MgSnAsP [I212121] / HSE06 / computed smallest direct band-gap energy Eg,dir 1.66 eV
LiPO3 [Pbcm] / r2SCAN / heat of formation -2.4 eV/atom [experiment: LiPO3 (monoclinic, P2/c): formation enthalpy -1254.8 kJ/mol (298 K)]
ramsdellite TiO2 [Pnma] / r²SCAN+rVV10 / bulk modulus K 91 GPa [experiment: bulk modulus 309 GPa (quasi-hydrostatic compression in a laser-heated diamond anvil cell)]
CsLuSe2 [R-3m, #166] / r2SCAN / computed band gap 2.2 eV
α-ferric oxide [R-3c, #167] / spin-polarised G0W0@HSE06 / E(lowest unoccupied d) − E_CBM (G₀W₀/HSE06) 0.00 eV
pyrite-type MnSe2 [Pa-3] / HSE06 / computed band gap 1.7 eV
SrAgAs [P6_3/mmc, #194] / r²SCAN+rVV10 / mean atomic volume 24 A^3/atom [experiment: volume 24.55 Å³/atom (diffraction)]
Ti3CoAl8 [C2/m, #12] / PBE / mean atomic volume 15 A^3/atom
LiSr2MnN4 [Cmc21] / r2SCAN / heat of formation -0.7 eV/atom
ReCo3B2 [P6/mmm, #191] / PBE / heat of formation 0.0 eV/atom
Ti2S2F [I4/mmm, #139] / PBE / total magnetic moment per atom 0.0 μB/atom
K3NaPt2As4 [Pc] / r²SCAN+rVV10 / total magnetic moment per atom 0.0 μB/atom
P4S4 (tetraphosphorus tetrasulfide) [P2_1, #4] / r²SCAN+D4 / mean atomic volume 25 A^3/atom [experiment: P4S4 (C2/c): volume 23.57 Å³/atom (diffraction)]
CeCoGe [P4/nmm, #129] / r2SCAN / heat of formation -0.6 eV/atom
KHg3 [P63/mmc] / r2SCAN / total magnetic moment per atom 0.0 μB/atom
Pb2LaF7 [P3m1] / HSE06 / total magnetic moment per atom 0.0 μB/atom
K3Ru2O8 [R-3m, #166] / r2SCAN (remark: the magnetic order is undecided) / site magnetic moment (max.) 0.60 Bohr magnetons / magnetization 0.16 T / magnitude of the spin polarisation P at the Fermi energy 100 % / FM stabilisation energy against the most favourable competing order 3 meV per magnetic atom
HfCl2 (hafnium dichloride) [R3m, #160] / HSE06 / computed band gap 1.4 eV
Sb2Po2Te [R-3m] / r²SCAN+D4 / heat of formation -0.1 eV/atom
TiRh [Cmmm, #65] / r2SCAN / total magnetic moment per atom 0.0 μB/atom
MgAl2GeO6 [R3] / r2SCAN / mean atomic volume 9 A^3/atom
SrY2S4 [Pnma] / r²SCAN, on the structure from r²SCANh / electronic contribution to the dielectric constant (r2SCAN) 5.46
Li7Ag5Se6 [P-4m2, #115] / r2SCAN / total magnetic moment per atom 0.0 μB/atom
NiCoO2(OH)2 [P1, #1] / r²SCAN+U+rVV10 / mean atomic volume 8 A^3/atom